Calculated properties

Compound; Space group; Case; Functional; Result; lab value
CuPtB2; I-4m2; at 4.5 GPa; r2SCAN; "lattice constant a 3.758 Å; lattice constant c 6.991 Å; density 9.429 g/cm³; mean distance to the nearest neighbour 1.872 Å; mean distance from the Cu site to its 4 nearest neighbours 2.093 Å"; -
orthorhombic FeB; #63; -; r2SCAN; "lattice constant a 2.906 Å; lattice constant b 7.594 Å; lattice constant c 2.922 Å; density 6.866 g/cm³; mean distance to the nearest neighbour 1.961 Å; shortest distance from Fe to its first shell of neighbours 2.147 Å"; "a = 2.951, b = 7.564, c = 2.953 Å (powder, X-ray diffraction, on the paper's own axes); FeB (Pnma): density 6.75 g/cm³"
Ag2S3; Fdd2; -; r2SCAN; "lattice constant a 12.29 Å; lattice constant b 16.59 Å; lattice constant c 4.636 Å; density 4.385 g/cm³; mean distance to the nearest neighbour 2.237 Å"; -
tetragonal Hg2GeTe4; #82; -; HSE06; "lattice constant a 6.161 Å; lattice constant c 12.34 Å; density 6.976 g/cm³; mean distance to the nearest neighbour 2.677 Å"; -
Pd2CuIn; P4/mmm; -; r2SCAN; "lattice constant a 4.063 Å; lattice constant c 3.711 Å; density 10.61 g/cm³; mean distance to the nearest neighbour 2.751 Å"; -
CdCN2; R-3m; -; r2SCAN; "lattice constant a 3.556 Å; lattice constant c 14.59 Å; density 4.755 g/cm³; mean distance to the nearest neighbour 1.517 Å; mean distance from Cd to its 6 nearest neighbours 2.378 Å"; a = 3.532, c = 14.555 Å (diffraction)
hexagonal Hf2SiO; #194; +0.5% biaxial strain in the (0001) plane; r2SCAN; "lattice constant a 3.044 Å; lattice constant c 14.53 Å; density 11.43 g/cm³; mean distance to the nearest neighbour 2.424 Å; shortest distance from Si to its first shell of neighbours 2.762 Å; longest distance from Si to its first shell of neighbours 3.044 Å"; -
tetragonal IrNb; #123; -; r2SCAN; "lattice constant a 2.863 Å; lattice constant c 3.865 Å; density 14.94 g/cm³; mean distance to the nearest neighbour 2.799 Å; mean distance from Ir to its 12 nearest neighbours 2.820 Å"; a = 2.848, c = 3.863 Å (diffraction), density 15.2 g/cm³ (L1_0)
tetragonal CuRu4Nb3; #139; -2.4% biaxial strain in the (001) plane; r2SCAN; "lattice constant a 4.316 Å; lattice constant c 12.62 Å; density 10.55 g/cm³; mean distance to the nearest neighbour 2.624 Å; shortest distance from Cu to its first shell of neighbours 2.687 Å; longest distance from Cu to its first shell of neighbours 3.057 Å"; -
Mg3Y6Cu2Ni; Cmmm; -1% biaxial strain in the (010) plane; r2SCAN; "lattice constant a 4.870 Å; lattice constant b 14.89 Å; lattice constant c 7.899 Å; density 4.593 g/cm³; mean distance to the nearest neighbour 3.040 Å; shortest distance from Ni to its first shell of neighbours 2.924 Å"; -
tetragonal ZnLa2Mg; #123; -; PBEsol; "lattice constant a 3.774 Å; lattice constant c 7.680 Å; density 5.579 g/cm³; mean distance to the nearest neighbour 3.235 Å"; -
cubic RhScTe; #216; -; r2SCAN; "lattice constant a 6.282 Å; density 7.379 g/cm³; mean distance to the nearest neighbour 2.720 Å"; -
MoPt2; Immm; -1% uniaxial strain along [100]; r2SCAN; "lattice constant a 2.732 Å; lattice constant b 3.975 Å; lattice constant c 8.308 Å; density 17.89 g/cm³; mean distance to the nearest neighbour 2.721 Å; shortest distance from Mo to its first shell of neighbours 2.732 Å"; MoPt2 (Immm): a = 2.765, b = 3.938, c = 8.296 Å (diffraction, on the paper's own axes)
Cd5ZnSTe5; P3m1; -; r2SCAN; "lattice constant a 4.497 Å; lattice constant c 22.20 Å; density 5.542 g/cm³; mean distance to the nearest neighbour 2.717 Å"; -
SrGe; P21/m; -; r2SCAN; "lattice constant a 4.830 Å; lattice constant b 4.185 Å; lattice constant c 6.186 Å; density 4.623 g/cm³; mean distance to the nearest neighbour 2.959 Å; mean distance from Sr to its 15 nearest neighbours 3.702 Å"; -
trigonal GaInP2; #156; -2.25% uniaxial strain along [1-100]; r2SCAN; "lattice constant a 3.941 Å; lattice constant c 6.640 Å; density 4.514 g/cm³; mean distance to the nearest neighbour 2.401 Å; shortest distance from Ga to its first shell of neighbours 2.359 Å; longest distance from Ga to its first shell of neighbours 2.422 Å"; -